Calculated properties

ordered In0.2Al0.8Sb (I-4, No. 82); TPSS (remark: doubtful: it includes the strain energy of another functional's geometry); enthalpy of formation -0.12 eV per atom
Ba2Ca2Au4As3P (Cm); DFT (PBEsol); atomic volume 23.6 Å³/atom
V4NbB4 (I4/m); r²SCAN+SOC; atomic volume 11.1 Å³/atom
AgGaTe2 (R-3m, No. 166), lattice parameters set to InGaTe2 values; r2SCAN meta-GGA; density of electronic states g(E) within roughly 0.2 eV on either side of the Fermi level 0.571 states/eV per atom; average electron speed at the Fermi level 5.488 10⁵ m/s; Drude plasma energy ħω_p averaged over directions 4.423 eV; ωp (basal plane) 4.446 eV; Drude plasma frequency for light polarized along c 4.377 eV; product of resistivity and electron mean free path, averaged over directions 15.33 10⁻¹⁶ Ω m²
ordered Sc0.5In0.5N (Pmma, No. 51); DFT (PBEsol) (remark: doubtful); average ε∞ 7.562; average lattice thermal conductivity at 300 K 22.28 W m⁻¹ K⁻¹; mean phonon thermal conductivity κph at 300 K, excluding phonon-isotope scattering 22.31 W m⁻¹ K⁻¹; n_avg (long-wavelength limit, mean over directions) 2.750
NiPdZn2As2 (P-4m2), -0.75% uniaxial strain along [100]; PET-OMat-S (machine-learned potential) (remark: without LO-TO splitting); maximum zone-center phonon frequency (no LO-TO splitting) 220 cm⁻¹
ordered Zr0.5Ti0.5Se2 (P2/m, No. 10); optB88-vdW (remark: without LO-TO splitting); maximum zone-center phonon frequency (no LO-TO splitting) 268 cm⁻¹
YSc4AlN6 (Pmmm); r2SCAN meta-GGA (remark: doubtful); effective mass of electrons 0.29 m_e
HfZrCr3Mo (R3m); PET-OMat-S (machine-learned potential); atomic volume 15.8 Å³/atom
TlRhF6 (R-3); r²SCAN0; calculated smallest direct gap 4.467 eV
SrCu4As2 (R-3m, No. 166); TM; atomic volume 16.3 Å³/atom [measured: volume = 17.08 Å³/atom (diffraction)]
CsRbCaCl4 (I4mm, No. 107); DFT-LDA; atomic volume 31.2 Å³/atom
CaOBr (C2/m); r²SCAN+D3(BJ); min. optical phonon freq. at Γ (imag. as negative) 63.15 cm⁻¹
HfMo2C3 (P-3m1); AM05; density of electronic states g(E) within roughly 0.2 eV on either side of the Fermi level 0.506 states/eV per atom
ordered ZnSe0.5Te0.5 (P3m1, No. 156); DFT (PBEsol) (remark: without LO-TO splitting); maximum zone-center phonon frequency (no LO-TO splitting) 230 cm⁻¹
TiNbMoCu (F-43m, No. 216), -0.5% (001) biaxial strain; HSE06 hybrid DFT (remark: without LO-TO splitting); maximum zone-center phonon frequency (no LO-TO splitting) 241 cm⁻¹
InB3As4 (Cm, No. 8); r2SCAN meta-GGA (remark: without LO-TO splitting); maximum zone-center phonon frequency (no LO-TO splitting) 659 cm⁻¹
Na2CdZnP2 (P-6m2); HSE06 hybrid DFT; crystal density 3.632 g/cm3; mean nearest-neighbour distance 2.693 angstrom; lattice constant a 4.216 angstrom; length of lattice vector c 8.484 angstrom; average nearest-neighbor distance at the 12-coordinate Na site 3.229 angstrom
PtPdSi (F-43m, No. 216); TM; atomic volume 15.2 Å³/atom
NaLuPo2 (R-3m, No. 166), +1.6% [11-20] uniaxial strain; vdW-DF-C09; E_strain 1.357 meV/atom; σ_uniaxial (tensile > 0) 0.830 GPa
VMnIn (I4mm, No. 107); DFT (PBEsol); density of electronic states g(E) within roughly 0.2 eV on either side of the Fermi level 1.064 states/eV per atom; average electron speed at the Fermi level 2.041 10⁵ m/s; Hill shear modulus 79.09 GPa; Young's modulus (Voigt–Reuss–Hill average) 205.1 GPa; C11 278.3 GPa; C12 125.9 GPa
CaMgZnWO6 (R3, No. 146); HSE06 hybrid DFT; atomic volume 11.6 Å³/atom
NiB2 (Pmmn, No. 59); DFT (PBEsol); crystal density 5.708 g/cm3; mean nearest-neighbour distance 1.844 angstrom; lattice constant a 2.640 angstrom; cell parameter along the b axis 4.725 angstrom; length of lattice vector c 3.746 angstrom; average nearest-neighbor distance at the 8-coordinate Ni site 2.097 angstrom
Cd4Hg2S3Se3 (Cm, No. 8); DFT (PBEsol); compression modulus 56 GPa